* AuCdLaSb2 in P3m1: DFT-PBEsol cell volume per atom 28.8 Å^3/atom
* Al2Co2Si in P-3m1, +2% strain applied along the [0001] axis: r²SCAN+rVV10 cell volume per atom 12.8 Å^3/atom
* beta-HNb: vdW-DF3-opt2 cell volume per atom 10.3 Å^3/atom
* AuFeI4 in I-4: MACE-MPA-0 (machine-learned potential) (remark: not the ground state) cell volume per atom 43.7 Å^3/atom
* ordered Hf1.5Ti0.5Rh in P4mm: PET-MAD-S 1.6 (machine-learned potential) cell volume per atom 17.9 Å^3/atom
* Ag2LaSi2Sr in P-3m1: MS-PBEl cell volume per atom 24.6 Å^3/atom
* TeZn, +1% strain applied along the [111] axis: bond-order (force field) cell volume per atom 27.5 Å^3/atom [measured: unstrained TeZn (F-43m): volume = 28.08 Å³/atom (diffraction)]
* ordered Cd0.25Hg0.5Zn0.25Te0.5S0.5 in Cm: Stillinger-Weber (force field) cell volume per atom 27.7 Å^3/atom
* ordered Hg0.2Zn0.8Se0.4Te0.6 in R3m, -2.4% strain applied along the [11-20] axis: Hartree-Fock cell volume per atom 30.1 Å^3/atom
* GaMgPd2Sr in I-4m2: r²SCAN+rVV10 cell volume per atom 20.6 Å^3/atom
* LiRh2Sn in Fm-3m: DFT-PBEsol cell volume per atom 14.3 Å^3/atom
* ordered AlAs0.4P0.6 in R3m: DFT-PBEsol cell volume per atom 21.4 Å^3/atom
* AlNb5 in Cmmm: DFT-PBEsol cell volume per atom 17.2 Å^3/atom
* CrP in Cmcm: SCAN+rVV10 cell volume per atom 11.6 Å^3/atom [measured: CrP (Pnma): volume = 12.47 Å³/atom (diffraction)]
* CSe2Ta2 in R-3m: rVV10 cell volume per atom 17.9 Å^3/atom
* Si2WZr in Imm2: DFT (r2SCAN) cell volume per atom 16.6 Å^3/atom
* NaC2N2Br in C2/m: WC cell volume per atom 18.7 Å^3/atom
* Gd3OZr in P-4m2, -1.5% strain applied along the [001] axis: DFT-PBEsol cell volume per atom 22.0 Å^3/atom
* ordered Ta0.5Nb0.5Mo4 in Cmmm: PET-OMat-S (machine-learned potential) cell volume per atom 16.2 Å^3/atom
* Bi4HfPt4Ti2 in I-42m: DFT (r2SCAN) cell volume per atom 23.4 Å^3/atom
* AsB2P in I-42d, (100)-plane biaxial strain: -0.8%: GFN1-xTB (tight binding) cell volume per atom 12.4 Å^3/atom
* D022 Al3V: MACE-MPA-0 (machine-learned potential) cell volume per atom 14.2 Å^3/atom
* B2 AlIr, -1.5% strain applied along the [001] axis: DFT-PBEsol cell volume per atom 13.3 Å^3/atom
* Mo5Nb in P4/mmm: DFT (r2SCAN) cell volume per atom 16.0 Å^3/atom